Compound & Space group & System & Functional & Remark & Computed bandgap [eV] & measured \\
\hline
O3-NaScO2 & - & (0001) in-plane biaxial strain of +1.5% & PBE & - & 4.06 & - \\
selenium (Se) & P2_1/c & (001) in-plane biaxial strain of -0.5% & HSE06@PBE & - & 1.95 & unstrained Se (β, P21/c): band gap = 1.74 eV \\
neodymium oxybromide (NdOBr) & Cmme & -0.75% uniaxial deformation along [100] & PBE0 & - & 5.25 & - \\
BiSb5Te9 & - & sheet & HSE06@PBE & - & 1.06 & - \\
ordered MgS0.5Se0.5 & R-3m & - & HSE06 & - & 2.88 & - \\
Al3P2As & Imm2 & -2.25% uniaxial deformation along [001] & GW (G₀W₀@PBE) & - & 2.03 & - \\
ordered Mg0.5Hg0.5S & R3m & -0.8% uniaxial deformation along [11-20] & HSE06@PBE & - & 1.76 & - \\
Bi2FeAlO6 & R3 & +1.5% biaxial strain in the (0001) plane & B3LYP & - & 3.22 & - \\
TiNb intermetallic & R-3m & - & LDA & - & 0.00 & - \\
InGa5PAs5 & P3m1 & - & PBE+D3 & doubtful: the gap is so narrow that the bands may be crossed or inverted & 0.10 & - \\
LaCuPb intermetallic & P6_3/mmc & - & PBE+D3(BJ) & - & 0.00 & - \\
Ti3VWC5 (titanium vanadium tungsten carbide) & R3m & - & AM05 & - & 0.00 & - \\
InGaAlAs3 & P3m1 & - & HSE06 & - & 0.79 & - \\
FeCoNi2 intermetallic & R-3m & (0001) in-plane biaxial strain of -1% & PBEsol & - & 0.00 & - \\
NaLaSn2O6 & P4/mmm & - & PBEsol & - & 1.64 & - \\
InGaN2 & P4/mmm & - & revPBE & - & 0.00 & In0.5Ga0.5N (alloy, wurtzite, P63mc): band gap = 1.75 eV (film, 295 K, optical absorption) \\